Crystal; Space group; Case; experimental value; Method; Remark; Result
CoCuAl₂; P4/mmm, No. 123; -; -; PBEsol; -; total magnetic moment per atom 0.07 μ_B/atom
MnS; P6₃/mmc, No. 194; at 5 GPa; MnS (F-43m) at ambient pressure: volume 21.95 Å³/atom (diffraction); MACE-MPA-0 (machine-learned potential); doubtful: it relaxed to a cell whose proportions differ from the given one's by over 8%; volume 13.3 Å3/atom
hexagonal close-packed Li; -; -; volume 21.34 Å³/atom (78 K, diffraction); RPBE+D3; -; volume 20.1 Å3/atom
Cd₂Hg₃Zn₃S₈; P3m1, No. 156; -; -; HSE06@PBE; -; computed minimum vertical band gap 1.157 eV
PtIrSi; F4̄3m, No. 216; -; -; PBE; -; volume 15.3 Å3/atom
InSbPAs; Pmm2, No. 25; -; -; PET-MAD-S 1.6 (machine-learned potential); -; lowest zone-center optical phonon frequency (negative if imaginary) 70.10 cm-1
Sn₂AsPCl₂; -; 2D slab; -; PBEsol; -; computed band-gap energy 1.52 eV
HfRuN2; P3m1; -; -; PBEsol; doubtful: the cells may differ in a second way, such as a distortion that only some of them made, so their differences needn't come from the stated change; "mean nearest-neighbour (NN) spacing 2.065 angstrom; avg. NN distance at the Ru site (6 neighbors) 2.295 angstrom"
TaPtAl₂; Pmc2₁, No. 26; +2% strain applied along the [001] axis; -; PBEsol; -; volume 15.7 Å3/atom
MnO₂; P4₂nm, No. 102; -0.5% strain applied along the [110] axis; -; mBJ; -; total magnetic moment per atom 0.00 μ_B/atom
SnGeSi2O8; C2; +1% biaxial strain in the (010) plane; -; PBE0@PBE; -; computed band-gap energy 6.12 eV
WMoO₄; P2₁/c, No. 14; keeping the WTiO₄ lattice; -; PBE; -; electronic DOS in a window of about ±0.4 eV centered on the Fermi energy 0.465 states/eV per atom
GaSc₄N₅; R3̄m, No. 166; -; -; PET-OMAD-S (machine-learned potential); -; "Voigt–Reuss–Hill shear modulus 119.9 GPa; Young's modulus E in the Hill approximation 298.1 GPa; elastic tensor component C11 390.7 GPa; elastic tensor component C12 105.6 GPa; elastic tensor component C13 86.15 GPa; elastic tensor component C33 401.5 GPa"
TiSi₂O₆; C2, No. 5; keeping the SnSi₂O₆ lattice; -; PBE; -; computed band-gap energy 4.13 eV
FeZnO₂; P6̄m2, No. 187; keeping the MnZnO₂ lattice; -; vdW-DF-cx; -; total magnetic moment per atom 1.02 μ_B/atom
GeSi₉; R3m, No. 160; -; -; WC; -; E_f 0.01 eV atom⁻¹
V₄AgAl₁₁; P4mm, No. 99; -; -; PBE; -; maximum site-projected spin moment 0.000 μ_B
HfSnO4; P21/m; -; -; HSEsol; -; computed minimum vertical band gap 4.192 eV
Cu6SnSb; Pmm2; +1.5% uniaxial strain along [001]; -; PBE; -; "electronic DOS in a window of about ±0.2 eV centered on the Fermi energy 0.224 states/eV per atom; uniaxial tensile stress (negative in compression) 1.102 GPa"
CsLiMoO₄; F4̄3m, No. 216; -; highest zone-centre phonon 925 cm⁻¹ (single crystal, stimulated Raman scattering); PBE+U; without LO-TO splitting; highest phonon wavenumber at q = 0 (without LO–TO splitting) 896 cm-1
CuZn4O5; I-4m2; -; -; SevenNet-0 (machine-learned potential); -; "elastic tensor component C44 50.52 GPa; ν_VRH 0.394; polycrystalline longitudinal elastic wave velocity v_l 5.581 km s⁻¹; speed of sound (shear waves, polycrystal) 2.333 km s⁻¹; θ_D^el 340.6 K"
zinc-blende BP; F4̄3m, No. 216; +3% (001) biaxial strain; unstrained BP (zinc blende, F-43m): highest zone-centre phonon 794 cm⁻¹ (300 K, Raman scattering); PBEsol; without LO-TO splitting; highest phonon wavenumber at q = 0 (without LO–TO splitting) 776 cm-1
hexagonal GaN; -; +1% strain applied along the [11̄00] axis; unstrained GaN (P63mc): highest zone-centre phonon 692 cm⁻¹ (300 K, inelastic x-ray scattering); PBE; without LO-TO splitting; highest phonon wavenumber at q = 0 (without LO–TO splitting) 651 cm-1
CoPdSi2; P21; +0.5% biaxial strain in the (001) plane; -; MACE-MPA-0 (machine-learned potential); -; "elastic strain energy 0.335 meV per atom; average of the two in-plane principal stresses (tension taken as positive) 0.863 GPa"